DFT results

Li2Nb3O3 in Cm by r2SCAN -> V/N 11.4 Å³/atom
LaGa3O3 in P1 by r2SCAN -> enthalpy of formation -1.88 eV atom⁻¹
MnRhB in Pnma by r2SCAN -> ρ 8.22 g/cm³, E_hull (compound itself excluded from the hull) 60 meV/atom, cohesive energy of the solid 5.37 eV atom⁻¹, electronic DOS g(EF) 0.30 per eV per atom
Bi in I-43d, no spin by r2SCAN+rVV10 -> V/N 31.5 Å³/atom; vs experiment: Bi (R-3m): volume = 35.38 Å³/atom (diffraction)
HfTi2O5 in P21/c by r2SCAN+U -> enthalpy of formation -3.40 eV atom⁻¹
Zn2Sb2O7 in Fd-3m, NSP calculation by r2SCAN -> ρ 6.34 g/cm³, cohesive energy of the solid 4.01 eV atom⁻¹
Ru2P2S in P2_1 by r2SCAN+rVV10 -> electronic DOS g(EF) 0.11 per eV per atom
Nb4VTe4 in P2/m, double counting: fixed, bands: r2scan, kelvin: 600 by r2SCAN+DMFT at 600 K with a fixed double counting, paramagnetic -> DMFT spectral gap in the paramagnetic state 0.0 eV, largest long-lived local moment along one axis in paramagnetic DMFT 1.09 μB, largest equal-time local moment along one axis in DMFT 2.06 μB
Mn2Cu3Ga in R-3m, (11-20) surface plane by r2SCAN -> surface energy per unit area 1.69 J/m^2
Al3Sn2F17 in C2/m by r2SCAN -> ρ 4.19 g/cm³, E_hull (compound itself excluded from the hull) 66 meV/atom, cohesive energy of the solid 4.70 eV atom⁻¹
Cu2IrO5 in P2_1/c by r2SCAN -> V/N 10.2 Å³/atom
LiMgH3 in Cmcm by r2SCAN -> enthalpy of formation -0.30 eV atom⁻¹
AuWSe3 in P-1 by r2SCAN+rVV10 -> ρ 8.98 g/cm³, E_hull (compound itself excluded from the hull) 61 meV/atom, cohesive energy of the solid 4.41 eV atom⁻¹, electronic DOS g(EF) 0.04 per eV per atom
Ba2CaMnSe4 in Pnma by r2SCAN -> V/N 30.8 Å³/atom
Cr6B in R-3m by r2SCAN -> ρ 6.68 g/cm³, E_hull (compound itself excluded from the hull) 271 meV/atom, cohesive energy of the solid 3.72 eV atom⁻¹, electronic DOS g(EF) 0.13 per eV per atom
Ga3VO7 in R3m by AFQMC on the volume (with the RPA's size correction) -> bulk modulus from auxiliary-field quantum Monte Carlo 150 GPa, volume from auxiliary-field quantum Monte Carlo 11.99 Å³/atom, ΔV/V (AFQMC − DFT) 1.0 %